Formula; Symmetry; Case; Theory; Remark; Result; measured
rock-salt barium selenide; -; -; r2SCAN+rVV10; -; calculated E_g^dir 2.51 eV; smallest direct gap = 3.66 eV (NaCl type, single crystal, 2 K, direct gap at X point)
Mn2Al; I4/mmm; -; OFR2; -; net magnetization 0.00 μB per atom; -
Fe11O16; Pm; -; HSE06; -; net magnetization 0.89 μB per atom; -
Co6InN3; P-4m2; -; r2SCAN; -; average volume per atom 11.5 A^3/atom; -
Ti4CO2; P-3m1; -; r2SCAN+rVV10; -; formation enthalpy -2.01 eV per atom; -
NaMnFe3W2O12; R3; -; r2SCAN+U; -; "energy gain of the lowest magnetic state found (collinear or noncollinear) over the trial's own order 12.0 meV per magnetic atom; noncollinear stabilization energy with the crystal structure held fixed 14.6 meV per magnetic atom; noncollinear (NCL) energy gain ΔE vs. the lowest collinear (CL) state 11.8 meV per magnetic atom; energy lowering from the most stable planar or collinear to a non-coplanar spin structure 0.0 meV per magnetic atom; energy of the FM state above the lowest magnetic order (collinear or noncollinear) 197 meV per magnetic atom"; -
Rh3O4F; Cm; (201) surface; r2SCAN; may be polar; E_surf 0.86 J/m2; -
Al4GeC2; Fd-3m; -; r2SCAN; -; "D_calc 3.47 g cm⁻³; signed distance to the hull of all other phases (positive above) 45 meV atom⁻¹; cohesion energy 4.88 eV per atom"; -
Th2HfTaSb2; Immm; -; r2SCAN; -; average volume per atom 25.9 A^3/atom; -
CaHg3As6O18Br2; P1; (001) facet; r2SCAN+rVV10; -; E_surf 0.09 J/m2; -
Fe9Sn; P-1; -; r2SCAN; -; "D_calc 8.22 g cm⁻³; signed distance to the hull of all other phases (positive above) 22 meV atom⁻¹; cohesion energy 4.50 eV per atom; Fermi-level density of states 0.52 per eV per atom"; -
HgTeS3; P21/c; -; r2SCAN; -; incompressibility 21 GPa; -
Cu5Sn2Ta2Te10; P-4; -; r2SCAN+rVV10; -; "D_calc 6.80 g cm⁻³; cohesion energy 3.90 eV per atom; Fermi-level density of states 0.082 per eV per atom"; -
C14 HfFe2; P63/mmc; -; r2SCAN with spin-orbit coupling in second variation; -; orbital magnetic moment of the most magnetic atom (r2SCAN) 0.039 μB; -
Li3PO4; P-43n; -; r2SCAN; -; "shear elastic modulus 47 GPa; elastic modulus 116 GPa"; -
Ni3HfO5; P21/m; -; r2SCAN+U; -; "D_calc 7.66 g cm⁻³; signed distance to the hull of all other phases (positive above) 56 meV atom⁻¹"; -
Ni5O4(AsO4)2; C2; -; r2SCAN+U; not an altermagnet; "current spin polarization P (maximized over direction) 0.00 %; maximum altermagnetic spin splitting 0.00 eV; average AM spin splitting 0.000 eV"; -
ZrNiP; P-6m2; -; r2SCAN+rVV10; -; net magnetization 0.00 μB per atom; -
Na2OsF7; Fd-3m; -; r2SCAN; -; formation enthalpy -2.44 eV per atom; -
YBi2SbTe6; P21/m; -; r2SCAN+rVV10; -; calculated E_g^dir 0.70 eV; -
ordered In0.75Al0.25Bi; P-42m; -; r2SCAN+rVV10; -; "D_calc 8.31 g cm⁻³; signed distance to the hull of all other phases (positive above) 51 meV atom⁻¹; cohesion energy 2.71 eV per atom; Fermi-level density of states 0.23 per eV per atom"; -
Y2Co5Cu2; R-3m; -; r2SCAN; -; average volume per atom 14.5 A^3/atom; -
RuTeS; Pbca; -; r2SCAN+rVV10; -; formation enthalpy -0.51 eV per atom; -
NbTe5; Cmcm; (010) facet; r2SCAN+rVV10; -; E_surf 0.14 J/m2; -
Ba2Mn2P3H; Cmcm; -; r2SCAN; -; net magnetization 0.00 μB per atom; -
Bi2O3 (bismuth oxide); P3; -; r2SCAN; -; average volume per atom 20.5 A^3/atom; Bi2O3 (P-421c): volume = 16.88 Å³/atom (diffraction)
Ti3BO; Pnma; (031) facet; r2SCAN; -; work function 3.89 eV; -
V6InSb; Pm-3; (201) facet; r2SCAN; -; work function 4.10 eV; -
Mg3Co9Si16O39(CN)F9; P1; -; r2SCAN+U+rVV10; -; "D_calc 2.88 g cm⁻³; signed distance to the hull of all other phases (positive above) 49 meV atom⁻¹"; -
La3Cr2N6; I4/mmm; -; r2SCAN; -; average volume per atom 13.5 A^3/atom; -
Ba2SrAl2N4; P-1; -; r2SCAN; -; average volume per atom 17.2 A^3/atom; -
PdH2S4O14; P21/c; -; HSE06; -; calculated VBM–CBM gap 3.43 eV; -